Benchmark for rutile MnF2 (P42/mnm)

Lattice constant a: calculated: HSE06 4.901 Å; SCAN 4.847 Å; LDA 4.766 Å; r²SCAN 4.867 Å; PBEsol 4.857 Å; HSEsol 4.841 Å; r2SCAN+U 4.887 Å; r2SCAN+D4 4.854 Å; PBE+U 4.986 Å; PBE0 4.899 Å; r2SCAN0 4.854 Å; rVV10 4.895 Å; PBE 4.937 Å; B3LYP 4.934 Å | expt.: 4.873 Å (tetragonal, distorted rutile); 4.87 Å (rutile); 4.873 Å (rutile)
Transverse speed of sound: calculated: LDA 2.54 km/s; vdW-DF3-opt2 2.62 km/s; rev-vdW-DF2 2.62 km/s; optB88-vdW 2.62 km/s; BLYP 2.72 km/s; vdW-DF-cx 2.62 km/s; BEEF-vdW 2.73 km/s; PBEsol 2.616 km/s; RPBE 2.69 km/s; PBEsol+U 2.731 km/s; PBE 2.666 km/s; r²SCAN 2.716 km/s; PET-OMat-S (machine-learned potential) 2.784 km/s; SCAN 2.77 km/s | expt.: 2.764 km/s (rutile, 293 K, Hill average of single-crystal constants, pulse ultrasonic); 2.804 km/s (rutile, 298 K, isotropic Hill average from single-crystal elastic constants, resonance); 2.76 km/s (rutile, polycrystal)
C66: calculated: SCAN 76.3 GPa; LDA 74.1 GPa; r²SCAN 72.3 GPa; r2SCANh 74.6 GPa; r2SCAN+rVV10 74.7 GPa; PBE 61.4 GPa; RPBE 54.9 GPa; PBE0 70.1 GPa; PBEsol 66.7 GPa; vdW-DF2 61.4 GPa; HSE06 69.9 GPa; rVV10 65.5 GPa; MS2 67.8 GPa; HSEsol 75.1 GPa | expt.: 74.42 GPa (single crystal, 200 K, ultrasonic velocity)
Néel temperature: calculated: r2SCAN+U 59 K; r2SCAN+U fit to orders, Monte Carlo 59 K; r2SCAN+rVV10 fit to orders, Monte Carlo 101 K | expt.: 67 K (rutile); 68 K (rutile)
Highest zone-center phonon (calculated without LO-TO splitting): calculated: MACE-MPA-0 (machine-learned potential) 363.7 cm⁻¹; B3LYP 463 cm⁻¹; SevenNet-0 (machine-learned potential) 404.2 cm⁻¹; PBEsol 456 cm⁻¹; AM05 442 cm⁻¹; r²SCAN 476 cm⁻¹; HSE06 471 cm⁻¹; vdW-DF3-opt2 453 cm⁻¹; r2SCAN+D4 481 cm⁻¹; PBE0 472 cm⁻¹; PBE 436 cm⁻¹; OFR2 464 cm⁻¹; LDA 468 cm⁻¹; optB86b-vdW 454 cm⁻¹ | expt.: 476 cm⁻¹ (polarized Raman scattering at room temperature); 480.5 cm⁻¹ (rutile, antiferromagnetic, 5 K, Raman scattering)
Shear modulus: calculated: vdW-DF-cx 27 GPa; BEEF-vdW 27.5 GPa; PBEsol 27 GPa; r²SCAN 29 GPa; PBE+U 27.9 GPa; vdW-DF2 25.8 GPa; RPBE 26.3 GPa; PBE0 30.7 GPa; LDA 27.3 GPa; AM05 28.1 GPa; CHGNet 0.3.0 (machine-learned potential) 23.63 GPa; OFR2 26 GPa; PBE 27.13 GPa; HSE06 30.7 GPa | expt.: 30.84 GPa (rutile, 298 K, Hill average from single-crystal elastic constants, resonance); 31.65 GPa (rutile, 300 K, Hill average of single-crystal constants, pulse ultrasonic)
C12: calculated: rVV10 87.2 GPa; PBE0 81.7 GPa; r2SCAN+U 86.2 GPa; LDA 103 GPa; revPBE 62.8 GPa; LAK 98.7 GPa; vdW-DF-cx 80.6 GPa; r²SCAN 89.4 GPa; PBEsol 85.7 GPa; HSE06 81.5 GPa; vdW-DF3-opt2 85.6 GPa; PBE 74.8 GPa; MS2 84.9 GPa; r2SCAN+D4 92.7 GPa | expt.: 79.7 GPa (295 K, average of earlier room-temperature measurements); 82 GPa (single crystal, 200 K, ultrasonic velocity)
Band gap: calculated: G0W0@r2SCAN, on the r2SCAN+U structure 6.07 eV; LAK 2.94 eV; r²SCAN 3.00 eV; G0W0@HSE06 7.22 eV; TASK, on the r2SCAN+U structure 5.39 eV; SCAN 2.87 eV; optB88-vdW 2.23 eV; LDA 1.70 eV; PBE 2.23 eV; PBE0 5.57 eV; GW (G0W0@r2SCAN) 6.07 eV; revPBE 2.30 eV; PBEsol 2.04 eV; HSE06 4.83 eV | expt.: 9.0 eV (rutile)
Lattice constant c: calculated: SCAN 3.29 Å; BLYP 3.339 Å; r2SCAN+rVV10 3.288 Å; optB86b-vdW 3.306 Å; PBE0 3.31 Å; BEEF-vdW 3.355 Å; HSE06 3.31 Å; PBE 3.322 Å; LDA 3.216 Å; r²SCAN 3.295 Å; rVV10 3.329 Å; B3LYP 3.321 Å; PBEsol 3.277 Å; r2SCAN0 3.291 Å | expt.: 3.31 Å (tetragonal, distorted rutile); 3.3 Å (rutile); 3.28 Å (rutile); 3.31 Å (tetragonal)
Curie-Weiss temperature: calculated: r2SCAN+rVV10 fit to orders -138 K; r2SCAN+U -65 K; r2SCAN+U fit to orders -65 K | expt.: -82 K (body-centred tetragonal); -80 K (approximate, magnetic susceptibility)